1. MoSe$_{2}$, 2D sheet: PBEsol electron affinity (EA) 3.77 eV
2. InGaN$_{2}$ in P4/mmm: PET-OMat-S (machine-learned potential) heat of formation 0.21 eV per atom
3. W3NbS8 in P-6m2: GFN1-xTB (tight binding) mean density of states in a window of roughly ±0.4 eV centred on E$_{F}$ 0.257 states/eV per atom, modulus of rigidity (Hill average) 27.75 GPa, polycrystalline Young's modulus (Hill) 72.20 GPa, elastic modulus C$_{11}$ 179.8 GPa, elastic modulus C$_{12}$ 40.66 GPa, elastic modulus C$_{13}$ 14.79 GPa
4. MnCo$_{3}$ in Pm$\bar{3}$m: MEAM (force field) average volume per atom 11.2 A^3/atom
5. WC-type NbN, at 10 GPa: PET-OMAD-S (machine-learned potential) lowest Γ-point phonon frequency excluding acoustic modes (imaginary reported as negative) 534.8 cm^-1
6. CdMgSSe in Pmm2: r2SCANh calculated direct band gap 2.727 eV
7. NiCu in Cmmm: PET-OMat-S (machine-learned potential) average volume per atom 11.2 A^3/atom
8. BaCl$_{2}$ in P$\bar{6}$2m: LDA CBM effective mass 0.56 mₑ
9. MnFe$_{4}$Pd$_{2}$Ni$_{3}$ in P4mm: PBE unit-cell edge length a 2.647 Å, lattice parameter c 17.94 Å, theoretical density 8.817 g/cc, average nearest-neighbor distance ⟨d$_{NN}$⟩ 2.559 Å, shortest Fe–neighbor distance in the first coordination shell 2.511 Å, distance from iron to the furthest atom in its first coordination sphere 2.691 Å
10. V$_{3}$PdHg$_{8}$ in P4/mmm: PBEsol calculated energy gap 0.00 eV
11. Na2CuBr3 in P-3m1, on the lattice of Ag2CuBr3: PBEsol average nearest-neighbor distance ⟨d$_{NN}$⟩ 2.738 Å, mean Na-site bond distance (CN = 6) 2.851 Å
12. Ge2SbGaTe5 in P3m1, +0.8% biaxial strain in the (0001) plane: LDA mean density of states in a window of roughly ±0.2 eV centred on E$_{F}$ 0.266 states/eV per atom
13. Ba3HfTi2O9 in P4/mmm: HSE06 calculated energy gap 3.13 eV
14. NiFe$_{2}$ in Fm$\bar{3}$m: PBE (remark: without LO-TO splitting) highest phonon wavenumber at q = 0 (without LO–TO splitting) 265 cm^-1
15. InS, 2D sheet, uniaxially strained by +4.5% along a shortest lattice vector, transverse dimensions unchanged: HSE06@PBE calculated direct band gap 2.399 eV
16. Cu in Fm$\bar{3}$m: PBEsol mean density of states in a window of roughly ±0.2 eV centred on E$_{F}$ 0.296 states/eV per atom, mean Fermi speed 10.98 10⁵ m/s, modulus of rigidity (Hill average) 58.57 GPa, polycrystalline Young's modulus (Hill) 157.0 GPa, elastic modulus C$_{11}$ 204.2 GPa, elastic modulus C$_{12}$ 144.4 GPa [experimental value: shear modulus 48.3 GPa (293 K, isotropic aggregate), Young's modulus 120 GPa (hard drawn), C11 169 GPa (cubic, 298 K), C12 121.4 GPa (cubic, single crystal, 298 K)]
17. GeSSe in Pc: PBE (remark: doubtful: it includes the strain energy of another functional's geometry) heat of formation -0.26 eV per atom
18. VSe in Cmcm, sheared by +1.5% between the [010] and [001] axes: PBEsol maximum atom-resolved spin moment 2.006 μB, strain energy E$_{s}$ 1.328 meV/atom, shearing stress 1.696 GPa
19. HfGeO4 in Cmmm: SevenNet-l3i5 (machine-learned potential) B$_{0}$ 210 GPa [experimental value: HfGeO4 (I41/a): bulk modulus 242 GPa (high-pressure angle-dispersive powder X-ray diffraction)]
20. VAl$_{3}$O$_{6}$ in R3: MACE-MPA-0 (machine-learned potential) modulus of rigidity (Hill average) 110.5 GPa, polycrystalline Young's modulus (Hill) 283.8 GPa, elastic modulus C$_{11}$ 393.9 GPa, elastic modulus C$_{12}$ 168.2 GPa, elastic modulus C$_{13}$ 125.2 GPa, elastic modulus C$_{33}$ 354.3 GPa
21. LuTiO$_{3}$Cl in C2/m, -1.6% biaxial strain parallel to (010): PBE strain energy E$_{s}$ 4.092 meV/atom, mean in-plane stress σ$_{∥}$ (positive = tensile) -2.636 GPa
22. Ag$_{3}$SI in R3: vdW-DF2 average volume per atom 26.5 A^3/atom [experimental value: volume 23.06 Å³/atom (diffraction)]
23. LaAlGa$_{2}$O$_{6}$ in R3: AM05 average volume per atom 10.8 A^3/atom
24. Li$_{2}$SbNbO$_{6}$ in R$\bar{3}$, uniaxial strain ∥ [0001]: +1.5%: PBE lowest Γ-point phonon frequency excluding acoustic modes (imaginary reported as negative) 157.7 cm^-1
25. Y$_{2}$Al$_{3}$BN$_{6}$ in P3m1: PBE theoretical density 3.980 g/cc, average nearest-neighbor distance ⟨d$_{NN}$⟩ 1.892 Å, unit-cell edge length a 3.264 Å, lattice parameter c 15.99 Å, mean Y-site bond distance (CN = 4) 2.175 Å
26. TiAg in P4/nmm: PBEsol theoretical density 7.891 g/cc, average nearest-neighbor distance ⟨d$_{NN}$⟩ 2.750 Å, unit-cell edge length a 3.227 Å, lattice parameter c 6.293 Å, mean Ag-site bond distance (CN = 9) 2.814 Å [experimental value: a = 2.903 Å]
27. LiPd$_{2}$FeO$_{4}$ in C2/m, +2% biaxial strain parallel to (010): PBEsol calculated energy gap 0.00 eV
28. Pb$_{3}$P$_{2}$As$_{4}$Cl$_{4}$ in P3m1, at 6 GPa: rSCAN (remark: doubtful) mean density of states in a window of roughly ±0.4 eV centred on E$_{F}$ 0.193 states/eV per atom
29. wurtzite InAs in P63mc: PBE lowest Γ-point phonon frequency excluding acoustic modes (imaginary reported as negative) 37.68 cm^-1
30. V3PdCu3Mg in P4mm: LDA (remark: doubtful: the average over energy may be far from the value at the Fermi level itself, and can even change the other way) mean density of states in a window of roughly ±0.2 eV centred on E$_{F}$ 0.613 states/eV per atom
31. Sr$_{3}$Ca$_{3}$Au$_{2}$ZnHg in Amm2, +2.4% (001) biaxial strain, out-of-plane dimension fixed: LDA (remark: doubtful) mean density of states in a window of roughly ±0.2 eV centred on E$_{F}$ 0.571 states/eV per atom
32. SnTe in Fm-3m, on the lattice of GeTe: PET-MAD-S 1.6 (machine-learned potential) B$_{0}$ 103 GPa [experimental value: unstrained SnTe (cubic, Fm-3m): bulk modulus 45.7 GPa (single crystal, 80 K, from single-crystal elastic constants)]